Computed values

We ran HISS on a (010) slab of Ga₂SSeTe in No. 8 (5.8 Å thick film) and found that its CBM depth below vacuum is 3.8 eV. We ran rev-vdW-DF2 on the (11-20) surface of WMo2AlN4 in P3m1 (4.4 Å film) (remark: doubtful: a missing or small moment may come from starting with too little spin, or none) and found that its calculated band gap Eg is 0.0 eV. When a neutral vacancy on the tantalum sublattice (next to 3 C and 3 N) in TaNbCN in No. 156 (48-atom supercell, elemental reference states) is calculated with r2SCAN+SOC (remark: doubtful: it includes the strain energy of another functional's geometry), the defect formation enthalpy ΔHf is 3.4 eV. When a neutral vacancy on the hydrogen sublattice (site 1 of 2) in HfTeH₂ in No. 160 (64-site supercell) is calculated with HSE06, the calculated maximum gap around the Fermi energy is 0.992 eV and the calculated gap between the highest occupied and lowest unoccupied levels is 0.000 eV. We ran BEEF-vdW on Sb substituting for S (next to 3 Cd and 1 Mg) in Mg2Cd3HgS6 in Cm (1 in 18) and found that its total spin moment ms of the cell is 0.999 μB and its largest local magnetic moment (spin contribution) is 0.219 μB. When Pt₄PdNi₅ in No. 123 is calculated with r2SCAN, the magnetization M is 0.6 μB per atom. We ran r2SCAN on a (112̄0) slab of ordered CdS₀.₅Se₀.₅ in No. 156 (4.2 Å thick film) and found that its CBM depth below vacuum is 3.6 eV. We ran r2SCAN on Mo₂WPt₆Cu₃ in No. 65 and found that its cell volume per atom is 14 A^3/atom. When a (001) slab of Nb₆Mo₅Mn in No. 71 (13.4 Å thick film) is calculated with WC (remark: doubtful: it includes the strain energy of another functional's geometry), the surface energy γ is 3.0 J/m^2. When a neutral vacancy on the scandium sublattice in ScFe₄Ga in No. 216 (24-atom supercell, elemental reference states) is calculated with BEEF-vdW (remark: doubtful: it includes the strain energy of another functional's geometry), the defect formation enthalpy ΔHf is 3.7 eV. We ran EV93 on a (010) slab of Nb₄W₃ in No. 8 (6.4 Å thick film) and found that its calculated band gap Eg is 0.0 eV. When a (112̄0) slab of RbAu₃Si in No. 160 (10.2 Å thick film) is calculated with LDA (remark: doubtful: it includes the strain energy of another functional's geometry), the surface energy γ is 0.8 J/m^2. We ran MS-PBEl on Cs₂NaVI₆ in No. 164 (remark: doubtful: the run may have ended in a false, metastable or unconverged electronic or spin state) and found that its mean density of states in a window of roughly ±0.4 eV centred on EF is 0.345 states/eV per atom, its spin polarisation near the Fermi level is 90.35 % and its largest local magnetic moment (spin contribution) is 2.035 μB. We ran HISS on a (100) slab of ordered InP₀.₄As₀.₆ in No. 5 (4.7 Å thick film) and found that its calculated Eg^dir is 0.915 eV. Experiment gives InP0.4As0.6 (alloy, F-43m) a band gap of 0.79 eV (film, 77 K, photoluminescence). We ran r2SCAN on Au2Ag8InSn in P-1 and found that its mean density of states in a window of roughly ±0.4 eV centred on EF is 0.282 states/eV per atom. When Zn₄HgSeTe₄ in No. 1 is calculated with PBEsol, the cell volume per atom is 28 A^3/atom. We ran PBEsol on the (10-10) surface of β-SrCN2 in R-3m (6.8 Å film) and found that its VBM depth below vacuum is 5.0 eV. We ran HSE06 on a (110) film of NbPt2 (about 10 Å thick, with Ti for the outermost Nb) and found that its calculated band gap Eg is 0.0 eV. We ran rev-vdW-DF2 on GaAl₄AsSb₄ in No. 44 and found that its calculated band gap Eg is 0.6 eV. We ran PET-OMat-S (machine-learned potential) on a (0001) slab of TiPt₂Al₄ in No. 166 (13.8 Å thick film) and found that its surface energy γ is 1.4 J/m^2. We ran HSE06 on Sc8C4S2TeSe in Imm2 and found that its formation energy from the elements is -1.4 eV atom⁻¹. We ran PBEsol on MgZnIn₂Si₂N₆ in No. 1 and found that its mean high-frequency relative permittivity is 5.648 and its polarization-averaged long-wavelength refractive index is 2.377. We ran optB88-vdW on a (010) slab of Pd₂Cu₂Sn in No. 12 (8.0 Å thick film) (remark: doubtful: it includes the strain energy of another functional's geometry) and found that its surface energy γ is 1.2 J/m^2. When an arsenic substitutional on oxygen (3-fold site) in HfNb₃O₆ in No. 148 (1 out of 24) is calculated with HSE06, the length of lattice vector a is 8.203 Å, the lattice constant c is 14.59 Å, the ⟨dNN⟩ (dopant site, 3-fold coordination) is 2.511 Å and the change in average atomic volume is 2.258 %.